Simulation summary

We ran r2SCAN+rVV10 on the (0001) face of As$_{2}$STe$_{2}$ (space group #166) and found that its ionization potential is 5.0 eV.

When CuScTe$_{2}$Zr$_{5}$ (space group #38) is calculated with r2SCAN+rVV10, the incompressibility is 112 GPa.

When Au$_{2}$Li$_{11}$Pt$_{2}$ (space group #123) is calculated with DFT-r2SCAN, the incompressibility is 41 GPa.

We ran the Boltzmann equation for a metal (on r2SCAN's electron-phonon coupling, with PBEsol's spin-orbit correction) on CGaHf$_{2}$ (space group #194) (spin-orbit: if heavy) and found that its intrinsic (phonon-limited) resistivity ρ$_{e}$-ph at T = 300 K (r²SCAN plus SOC correction, if any) is 19.63 uOhm cm, its ρ$_{ph}$(300 K) along the best-conducting direction (r2SCAN, SOC-corrected where applicable) is 14.17 uOhm cm, its resistivity anisotropy ρ$_{max}$/ρ$_{min}$ (r2SCAN, with any spin-orbit correction) is 6.03, its electron MFP at 300 K (r²SCAN, incl. SOC correction if any) is 9.9 nm, its Drude scattering time τ at 300 K is 14.2 fs and its 300 K resistivity of 8-nm-wide square nanowires from r2SCAN, corrected for spin-orbit interaction where applicable is 25.0 uOhm cm.

We ran strained cells' stresses (r2SCAN) on Au$_{2}$GaInTe$_{4}$ (space group #23) (temperature: 600, bands: hse06, carriers: electrons, doping: 19) and found that its AMSET input longitudinal modulus is 31 GPa.

When GeSiSe3 (space group C2/m) is calculated with Kwant, on bands from HSE06 with spin-orbit coupling, the J$_{peak}$ (forward tunnelling) is 0.0 log₁₀ of A/cm², the zero-bias tunneling resistance is -1.9 log₁₀ of Ω cm² and the tunnel current density J$_{tun}$ at a reverse voltage of 0.3 V is 3 log₁₀ of A/cm².

We ran DFT-r2SCAN on the (3 2 1) face of Ga$_{12}$P$_{6}$Rb$_{4}$Sb$_{4}$Zn (space group #217) (remark: may be polar) and found that its surface energy per unit area is 0.6 J m-2.

When the (01-12) surface of ZnBeSiO4 (space group R-3) is calculated with DFT-r2SCAN, the surface energy per unit area is 1.1 J m-2.

When AlGaS$_{4}$Zn (space group #82) is calculated with DFT-r2SCAN, the computed energy gap is 3.5 eV.

We ran Boltzmann equation in PET-MAD, on a structure that the potential relaxed and DFT didn't on PbMoO4 (space group P21/c) (temperature: 300) and found that its mean phonon thermal conductivity κ$_{ph}$ at 300 K from the Peierls-Boltzmann equation with a learned interatomic potential is 0.97 W m-1 K-1, its phonon thermal conductivity in the direction of highest conductivity at 300 K from Boltzmann transport calculations with an ML potential is 1.26 W m-1 K-1, its κ$_{L}$ along the lowest-κ direction at 300 K (MLIP, BTE) is 0.58 W m-1 K-1, its κ$_{L}$,max/κ$_{L}$,min at 300 K (MLIP, BTE) is 2.17, its average isotopically pure lattice thermal conductivity at 300 K (BTE, machine-learning potential) is 0.98 W m-1 K-1 and its mean ratio of phonon linewidth to phonon frequency at 300 K from the Boltzmann equation with MLIP force constants is 5.14 %. When PbMoO4 (I41/a) is measured, the thermal conductivity is 1.5 W/(m K) (295 K, quoted from Pinnow et al.).

We ran DFT-r2SCAN on CaAl3C3 (space group P63/mmc) and found that its reflectance difference between polarizations at 555 nm is 11 points.

We ran DFT-HSE06 on zinc-blende InN and found that its computed smallest direct gap is 0.50 eV. In experiments on InN (F-43m), the band gap is 0.61 eV (zincblende, direct).

When ZnBeO2 (space group P41212) is calculated with DFT-r2SCAN, the net magnetic moment μ is 0.0 μ_B/atom.

When Ir$_{4}$Li$_{3}$Mo$_{2}$Os$_{2}$Ta (space group #71) is calculated with HSE06, intrinsic part, bands filled at 300 K, the spin Hall conductivity (HSE06) is 296 ħ/e S/cm and the unconventional spin Hall conductivity (HSE06, spin polarisation along the spin flow) is 93 ħ/e S/cm.

We ran r2SCAN+D4 on Bi$_{2}$S$_{5}$ (space group #5) and found that its net magnetic moment μ is 0.0 μ_B/atom.

We ran DFT-HSE06 on As$_{4}$Cd$_{2}$MgZn (space group #4) and found that its computed smallest direct gap is 1.16 eV.